PBEsol run on FeCo3Ni [P2_1/m, no. 11] (remark: without LO-TO splitting) finished: highest optical phonon frequency at Γ = 288 1/cm
GW (G0W0@r2SCAN) run on lithium hexafluorotitanate [P4_2/mnm, no. 136], biaxial ε∥ = +2.4%, (100) plane (remark: doubtful: the cell may not be fully relaxed) finished: theoretical electronic band gap = 8.80 eV
PBEsol run on trimanganese silicide [P6_3/mmc, no. 194] (remark: not the ground state) finished: average volume per atom = 10.9 Å3/atom; vs lab value: Mn3Si (Fm-3m): volume 11.67 Å³/atom (diffraction)
HSE06 run on Mo3InO9 [P6mm, no. 183], uniaxial [0001] strain of +1.2% finished: magnetic moment = 0.08 Bohr magnetons per atom
PBEsol run on NbCo2 [P63/mmc], -4.5% biaxial strain in the (10-10) plane finished: theoretical electronic band gap = 0.00 eV; vs lab value: unstrained NbCo2 (MgCu2 type, Fd-3m): band gap 0 eV (a metal, no gap)
r²SCAN run on Mn3Al2Sn [Cmmm, no. 65] finished: magnetic moment = 1.59 Bohr magnetons per atom
WC run on Mo3Ga2 [P4/mbm, no. 127] finished: density of states N(E) averaged over approximately EF ± 0.2 eV = 0.760 states/eV per atom
PBEsol run on Sc4FeIr [P4/mmm, no. 123] finished: optical reflectance for 589 nm light = 48.54 %, n at 589 nm = 2.843, extinction coefficient k at 589 nm = 2.707, n at 193 nm = 0.887, extinction coefficient k at 193 nm = 2.180
HSE12s run on Hf3Pb [Cmcm, no. 63] finished: theoretical electronic band gap = 0.00 eV
r²SCAN run on Mn2B3 [Cmcm, no. 63], antiferromagnetic order between adjacent (001) planes finished: magnetic moment = 0.00 Bohr magnetons per atom
MACE-MPA-0 (machine-learned potential) run on Ti10Mn8FeCu [I4/mmm, no. 139] finished: average volume per atom = 13.3 Å3/atom
r²SCAN run on iron(III) selenide [R-3, no. 148], antiferromagnetic order between adjacent (10-10) planes finished: magnetic moment = 0.00 Bohr magnetons per atom
r2SCANh run on AgZnGaS3 [Cm, no. 8], biaxial ε∥ = -1%, (001) plane finished: theoretical electronic band gap = 1.89 eV
r²SCAN run on RbTiBr3 [P6_3/mmc, no. 194], biaxial ε∥ = -2.4%, (11-20) plane (remark: doubtful: the k-mesh, or the interpolation on it, may be too coarse) finished: largest on-site spin moment = 1.091 Bohr magnetons
r2SCAN+D3(BJ) run on Ca2Cu6P5 [I4/mmm, no. 139], biaxial ε∥ = -0.8%, (001) plane finished: density of states N(E) averaged over approximately EF ± 0.4 eV = 0.190 states/eV per atom
HSE06 run on ZrSnO4 [Pmm2] finished: formation energy from the elements = -2.65 eV/atom
HSEsol run on magnesium orthogermanate [Fd-3m, no. 227] finished: theoretical smallest direct gap = 5.350 eV, hole eff. mass (directional harmonic avg.) = 0.917 m_e; vs lab value: Mg2GeO4 (spinel, Fd-3m): optical gap 5.1 eV (film, spectroscopic ellipsometry)
PET-OMat-S (machine-learned potential) run on Cu2ZnVS4 [I-4, no. 82] finished: bulk modulus K = 77 GPa
LDA run on yttrium disilicide [Cmcm, no. 63] (remark: doubtful: it includes the strain energy of another functional's geometry) finished: formation energy from the elements = -0.57 eV/atom
r²SCAN run on Cd2Zn4S3Se3 [P3m1, no. 156] finished: formation energy from the elements = -0.81 eV/atom
LDA run on URhSb [F-43m, no. 216] finished: density of states N(E) averaged over approximately EF ± 0.2 eV = 2.156 states/eV per atom, average electron speed at the Fermi level = 0.562 10⁵ m/s, spin polarization near EF = 95.46 %, largest on-site spin moment = 1.949 Bohr magnetons
HSE06 run on Ca5Se4Te [I4/m, no. 87] finished: theoretical electronic band gap = 2.84 eV
r²SCAN run on titanite-type CaGe2O5 [C2/c] finished: smallest first-neighbour distance of oxygen = 1.755 Å, d_max from O to its first coordination shell = 1.946 Å
r²SCAN run on WNi3 [P2_1/m, no. 11] finished: density of states N(E) averaged over approximately EF ± 0.4 eV = 0.656 states/eV per atom